DFT results

NbFeIrNi (Pmmm), -1.5% biaxial strain in the (001) plane by PET-OMat-S (machine-learned potential) -> total energy per atom referenced to zero strain 4.654 meV per atom, mean in-plane stress σ∥ (positive = tensile) -3.600 GPa
Ti12CO3N2 (Cmm2), at 7.5 GPa by PBEsol -> electronic density of states near the Fermi level (within about 0.4 eV) 0.520 states/eV per atom
Sc3FeO6 (R-3, #148) by HSE03 (remark: not the ground state) -> computed bandgap 3.23 eV
Li2O (Pnma), +1.5% biaxial strain in the (100) plane by r2SCAN -> atomic volume 7.8 Å^3/atom [measured: unstrained Li2O (Fm-3m): volume = 8.22 Å³/atom (diffraction)]
Nb15Co (Cmmm), -0.8% uniaxial strain along [010] by r2SCAN -> electronic density of states near the Fermi level (within about 0.4 eV) 1.148 states/eV per atom, total energy per atom referenced to zero strain 0.245 meV per atom, uniaxial stress (tension positive) -0.437 GPa
Nb3TaMo4 (P4/mmm) by HSE06 -> C33 419.1 GPa, C44 41.60 GPa, ν (Hill average) 0.371, longitudinal sound velocity vl (polycrystalline) 5.553 km/s, transverse acoustic velocity vT in polycrystalline form 2.514 km/s, Debye temperature from elastic constants 331.9 K
LaCu2BiO2Se2 (P4mm) by HSE06 -> computed bandgap 1.17 eV
Sn4GeTe5 (I4, #79), +3% biaxial strain in the (001) plane, other dimensions held by r2SCAN -> conduction-band effective mass 0.22 m0
Pb2Mg2SeTe3 (P-4m2, #115) by MS1 -> conduction-band effective mass 0.83 m0
CuInSn2O6 (R3), +2% uniaxial strain along [11-20] by WC (remark: doubtful: the average over energy may be far from the value at the Fermi level itself, and can even change the other way) -> electronic density of states near the Fermi level (within about 0.2 eV) 0.673 states/eV per atom
VSn4S6Se4 (P3m1, #156) by BEEF-vdW -> electronic density of states near the Fermi level (within about 0.4 eV) 0.267 states/eV per atom, spin polarisation in the vicinity of the Fermi level 62.35 %, maximum local spin moment 1.407 μ_B
H8NC3Cl (P21/c, #14), +2.4% uniaxial strain along [010] by PBEsol -> static dielectric constant ε0 4.1
Eu2AuZn2Sb3 (P63/mmc, #194), at 0.5 GPa by r2SCAN -> magnetization M 1.74 μ_B/atom
CaGeAs2O8 (C2/m) by SevenNet-l3i5 (machine-learned potential) -> ΔEf -1.66 eV/atom
Mn3Ag4In (I4/mmm, #139) by MACE-MPA-0 (machine-learned potential) (remark: not the ground state) -> ΔEf 0.19 eV/atom
La2Cu2Se5 (P42/m, #84) by PBEsol -> electronic density of states near the Fermi level (within about 0.4 eV) 0.312 states/eV per atom, VRH shear modulus G 15.41 GPa, VRH Young's modulus 42.74 GPa, C11 82.50 GPa, C12 49.82 GPa, C13 48.96 GPa
Li2CsICl2 (I-42m, #121) by rMS-RPBEl -> conduction-band effective mass 0.44 m0
ZrP2O6H2 (P-3m1, #164), on the lattice of ZrP2O6F2 by r2SCAN+D3(BJ) -> VRH shear modulus G 20.64 GPa, VRH Young's modulus 49.82 GPa, C11 158.0 GPa, C12 49.54 GPa, C13 5.67 GPa
Ba2PdLi3Ga4 (P-4m2) by WC -> computed bandgap 0.00 eV
Sr2NiO4 (Fd-3m, #227) by SevenNet-l3i5 (machine-learned potential) -> longitudinal sound velocity vl (polycrystalline) 5.413 km/s, transverse acoustic velocity vT in polycrystalline form 2.559 km/s, Debye temperature from elastic constants 341.5 K
CsRbCu2F6 (I422, #97), at 6 GPa by PBEsol+DMFT -> computed bandgap 4.06 eV
Cu4Ni2SiGeO10 (Cm), +2.25% uniaxial strain along [001] by HSE06 -> maximum local spin moment 1.735 μ_B
PtPdNiGa (Pmmm, #47) by PBEsol -> magnetization M 0.14 μ_B/atom
Sr2YBiO2Te3 (Cm), -1.2% biaxial strain in the (001) plane by PET-MAD-S 1.6 (machine-learned potential) -> atomic volume 27.5 Å^3/atom
CrPd2Ag6 (C2/m, #12) by PBEsol -> ΔEf 0.06 eV/atom
SrLaZn2Si2 (P-3m1, #164) by r2SCAN -> cell parameter a 4.235 angstrom, unit-cell edge length c 8.957 angstrom, ρ_calc 4.936 g/cm^3, average nearest-neighbor distance 2.731 angstrom, minimum distance from Zn to its nearest neighbors 2.445 angstrom, largest Zn–ligand distance in the first coordination shell 2.445 angstrom
HfTi3SiC2 (Cmcm, #63) by r2SCAN+SOC -> atomic volume 13.4 Å^3/atom
HfPt2S6 (P-31m, #162) by r2SCAN+D3(BJ) -> atomic volume 20.7 Å^3/atom
Sr3PbH2 (Cmcm, #63) by PBEsol+D3(BJ) (remark: doubtful: it includes the strain energy of another functional's geometry) -> ΔEf -0.61 eV/atom
Cd4Sb2Se (I4/mmm) by HSEsol+SOC -> computed bandgap 0.00 eV
PrIrSi (P4/nmm, #129) by PBEsol -> electronic density of states near the Fermi level (within about 0.2 eV) 1.888 states/eV per atom, spin polarisation in the vicinity of the Fermi level 88.40 %, maximum local spin moment 1.964 μ_B
Au6InSn (P-6m2, #187) by r2SCAN (remark: doubtful: two programs disagree under PBEsol) -> R(589 nm) 71.03 %, 589 nm refractive index 1.585, k (589 nm) 3.898, 193 nm refractive index 1.399